DFT results

We ran PBE+U on the point defect Cu_Pd in BePdF6 (No. 148) (1 in every 4 substituted) and found that its total magnetic moment per cell is 2.925 μB and its largest atomic spin magnetic moment is 1.111 μB.
We ran PBE on B31 NiSi(001) surface (t_film = 11.3 Å) and found that its surface energy per unit area is 1.88 J/m².
When the (100) surface of Cs2PdI6 (I4/mmm) (17.7 Å film) is calculated with r2SCAN, the electron affinity (EA) is 5.49 eV.
When Al6P4SbAs (No. 8) is calculated with PBEsol, the volume is 22.1 Å3/atom.
We ran r2SCAN on HfNbC2(010) surface (No. 59) (t_film = 9.1 Å) and found that its work function is 3.66 eV.
When the (001) surface of AgReO4 (I41/a) (5.7 Å film) is calculated with SevenNet-0 (machine-learned potential), the surface energy per unit area is 0.13 J/m².
When ScInS3 (Cm) is calculated with PBE, the smallest interatomic separation is 2.476 angstrom.
We ran LDA on the (0001) surface of hcp Sc (P63/mmc) (15.3 Å film) and found that its calculated electronic band gap is 0.00 eV. In the lab, bulk Sc (P63/mmc) shows a band gap of 0 eV (a metal, no gap).
We ran RPBE on a neutral In-on-Cu antisite in ScCu2InO4 (P-3m1) (32-atom cell) and found that its calculated maximum gap around the Fermi energy is 0.597 eV and its calculated HOMO-LUMO gap is 0.597 eV.
When rock-salt YSb (Fm-3m) is calculated with PBEsol, the lattice parameter a is 6.118 angstrom, the density ρ is 6.110 g cm⁻³, the mean nearest-neighbour (NN) spacing is 3.059 angstrom and the smallest interatomic separation is 3.059 angstrom. Experiment gives it a = 6.165 Å (single crystal, 293 K, single-crystal X-ray diffraction) and a density of 5.97 g/cm³ (cubic).
When a neutral Cl vacancy in tetragonal YOCl (P4/nmm) (24-atom cell) is calculated with HSE06@PBE, the calculated maximum gap around the Fermi energy is 4.268 eV, the calculated HOMO-LUMO gap is 0.830 eV and the largest atomic spin magnetic moment is 0.040 μB.
When TaN(10-10) surface (No. 189) (t_film = 11.9 Å) is calculated with MACE-MPA-0 (machine-learned potential), the surface energy per unit area is 1.73 J/m².
We ran PBE on Hg3Zn3Se3TeS2 (No. 157) and found that its vt (polycrystal) is 1.696 km s⁻¹ and its Debye temperature from elastic wave velocities is 189.8 K.
When LaOs2Si2(100) surface (No. 139) (t_film = 8.4 Å) is calculated with r2SCAN+rVV10 (remark: doubtful: it includes the strain energy of another functional's geometry), the surface energy per unit area is 2.51 J/m².
We ran PET-OMAD-S (machine-learned potential) on the (001) surface of TiIrSi2 (P21/m) (12.0 Å film) and found that its surface energy per unit area is 2.19 J/m².
We ran PBEsol on HfZrSi2(010) surface (No. 26) (t_film = 10.6 Å) and found that its work function is 3.93 eV.